Calculated properties

According to GGA-PBE, RhIrO4 in Pmn21 (+0.75% uniaxial strain along [100]) has a DOS within ~0.4 eV of EF of 0.506 states/eV per atom.
According to r²SCAN, Al₉Ta₂Ti in Fmmm ((001)-plane biaxial strain: +1.5%, cell clamped out of plane) has a DOS within ~0.4 eV of EF of 0.252 states/eV per atom, a strain energy per atom of 7.532 meV/atom and a mean biaxial stress (tension positive) of 4.966 GPa.
At the r²SCAN level, ZnKP in P6₃/mmc (biaxial ε∥ = +2%, (0001) plane) (remark: without LO-TO splitting) shows a maximum zone-center phonon frequency (no LO-TO splitting) of 296 1/cm.
According to GGA-PBEsol, NbTaN₂ in P6̄m2 ((0001)-plane biaxial strain: +2%, cell clamped out of plane) has a calculated band-gap energy of 0.00 eV.
According to WC, γ-VH₂ in Fm3̄m has an elastic stiffness c44 of 106.5 GPa, a Poisson's ratio (Voigt–Reuss–Hill average) of 0.280, a polycrystalline P-wave velocity of 8.246 km/s, a polycrystalline transverse sound velocity of 4.562 km/s and an elastic Debye temperature θD of 829.7 K.
At the BLYP level, Ni₃CoGeSi₃ in Pm shows a DOS within ~0.2 eV of EF of 0.341 states/eV per atom.
At the GGA-PBEsol level, rhombohedral Cr2S3 in R-3 shows a largest local magnetic moment (spin contribution) of 2.517 Bohr magnetons. Experimentally, Cr2S3 (R-3) has an ordered moment of 1.72 μB (β, for Cr, 4.2 K, Cr I site).
At the LDA level, Al₃Cu₂Ir in Fmm2 (at 6 GPa) shows a DOS within ~0.2 eV of EF of 0.317 states/eV per atom.
According to GFN1-xTB (tight binding), face-centered cubic Pd has an elastic stiffness c11 of 149.1 GPa, an elastic stiffness c12 of 150.5 GPa and an elastic stiffness c44 of 17.47 GPa. When it is measured, the C11 is 224.5 GPa (single crystal), the C12 is 176.1 GPa (0 K, low-temperature limit) and the C44 is 71.73 GPa (single crystal, 300 K).
At the GGA-PBE level, TiZrSn₂O₆ in P4mm (at 2 GPa) shows a relative change in volume ΔV/V0 of -3.268 %.
According to r2SCAN+D3(BJ), MgLiF₂ in P4/mmm (at 10 GPa) has a DOS within ~0.2 eV of EF of 0.232 states/eV per atom and a mean Fermi velocity ⟨vF⟩ of 4.094 10⁵ m/s.
According to GW (G0W0@LDA), Al3P2As in P3m1 (+2.25% biaxial strain in the (10-10) plane, other dimensions held) has a calculated band-gap energy of 1.74 eV.